{"formula": "Cr6PtSi", "sg": "Pm-3", "xc": "r²SCAN", "formation energy from the elements [eV/atom]": -0.1}
{"formula": "Tl3CdSbO5", "sg": "P-1", "xc": "r2SCAN+rVV10", "formation energy from the elements [eV/atom]": -1.2}
{"formula": "Hf4B2O", "sg": "P-3m1", "xc": "r²SCAN", "formation energy from the elements [eV/atom]": -1.2}
{"formula": "CoPd2H2", "sg": "I4/mmm", "xc": "GGA-PBE", "formation energy from the elements [eV/atom]": 0.1}
{"formula": "Rh2Cu", "sg": "P-3m1", "xc": "GGA-PBE", "formation energy from the elements [eV/atom]": 0.0}
{"formula": "SrB3O5Cl", "sg": "P-421m", "xc": "r²SCAN", "formation energy from the elements [eV/atom]": -2.7}
{"formula": "ErNiSn", "sg": "P-62m", "xc": "GGA-PBE", "formation energy from the elements [eV/atom]": -0.7}
{"formula": "BiSI", "sg": "I41md", "xc": "r²SCAN", "formation energy from the elements [eV/atom]": -0.5, "observed": "BiSI (Pnma): formation enthalpy = -121.2 kJ/mol (powder, 298 K, EMF with an ionic-liquid electrolyte)"}
{"formula": "Re2Be", "sg": "I4/mmm", "xc": "GGA-PBE", "formation energy from the elements [eV/atom]": -0.1}
{"formula": "LaPd2Si2", "sg": "I4/mmm", "xc": "r²SCAN", "formation energy from the elements [eV/atom]": -1.0}
{"formula": "Li2EuSiO4", "sg": "I-42m", "xc": "r²SCAN", "formation energy from the elements [eV/atom]": -2.9}
{"formula": "Nb2V3Ir", "sg": "P63/mmc", "xc": "r²SCAN", "formation energy from the elements [eV/atom]": -0.4}
{"formula": "MnCuGe", "sg": "R3m", "xc": "r²SCAN", "formation energy from the elements [eV/atom]": 0.0}
{"formula": "Rh3Tl2Pb", "sg": "P-6m2", "xc": "r²SCAN", "formation energy from the elements [eV/atom]": -0.1}
{"formula": "VCuZn2Ga2", "sg": "P4/mmm", "xc": "r²SCAN", "formation energy from the elements [eV/atom]": -0.1}
{"formula": "KLi2LaAs2", "sg": "P-3m1", "xc": "r²SCAN", "formation energy from the elements [eV/atom]": -1.1}
{"formula": "SmTlPb2", "sg": "I4/mmm", "xc": "r²SCAN", "formation energy from the elements [eV/atom]": -0.4}
{"formula": "KMnO4", "sg": "Pnma", "xc": "r2SCAN+U", "formation energy from the elements [eV/atom]": -1.4, "observed": "formation enthalpy = -813.4 kJ/mol, or -1.405 eV/atom (298 K)"}
{"formula": "CeYb4O5", "sg": "I4/m", "xc": "r²SCAN", "formation energy from the elements [eV/atom]": -3.1}
{"formula": "Mo3N2", "sg": "I4/mmm", "xc": "GGA-PBE", "formation energy from the elements [eV/atom]": -0.3}
{"formula": "FeOCl", "sg": "P42/m", "xc": "r2SCAN+rVV10", "formation energy from the elements [eV/atom]": -1.4, "observed": "FeOCl (rhombic, Pmmn): formation enthalpy = -408.4 kJ/mol, or -1.411 eV/atom (298 K)"}
{"formula": "Li2Cr2Si2O11", "sg": "R3", "xc": "r²SCAN", "formation energy from the elements [eV/atom]": -2.3}
{"formula": "Li3Co2RuO6", "sg": "C2/m", "xc": "r²SCAN", "formation energy from the elements [eV/atom]": -1.6}
{"formula": "LiScBeP2", "sg": "P3m1", "xc": "r²SCAN", "formation energy from the elements [eV/atom]": -1.0}
{"formula": "CaBeC", "sg": "P63/mmc", "xc": "r²SCAN", "formation energy from the elements [eV/atom]": 0.0}
{"formula": "Tb3Fe5O12 garnet", "xc": "r2SCAN+U", "formation energy from the elements [eV/atom]": -2.6}
{"formula": "SnTe", "sg": "Cmc21", "xc": "r2SCAN+rVV10", "formation energy from the elements [eV/atom]": -0.3, "observed": "SnTe (Fm-3m): formation enthalpy = -60.67 kJ/mol (298 K, mass spectrometry of the vapour)"}
{"formula": "Li2Fe4O7", "sg": "P1", "xc": "r2SCAN+U", "formation energy from the elements [eV/atom]": -1.8}
{"formula": "La3Y4Th4", "sg": "I4/mmm", "xc": "r²SCAN", "formation energy from the elements [eV/atom]": 0.1}
{"formula": "Rb2Na2HgBi2", "sg": "R-3m", "xc": "GGA-PBE", "formation energy from the elements [eV/atom]": -0.3}
{"formula": "vacancy-ordered double perovskite Rb2TeBr6", "sg": "Fm-3m", "xc": "HSEsol", "formation energy from the elements [eV/atom]": -1.1}
{"formula": "TiRh6B3", "sg": "P63mc", "xc": "GGA-PBEsol", "formation energy from the elements [eV/atom]": -0.5}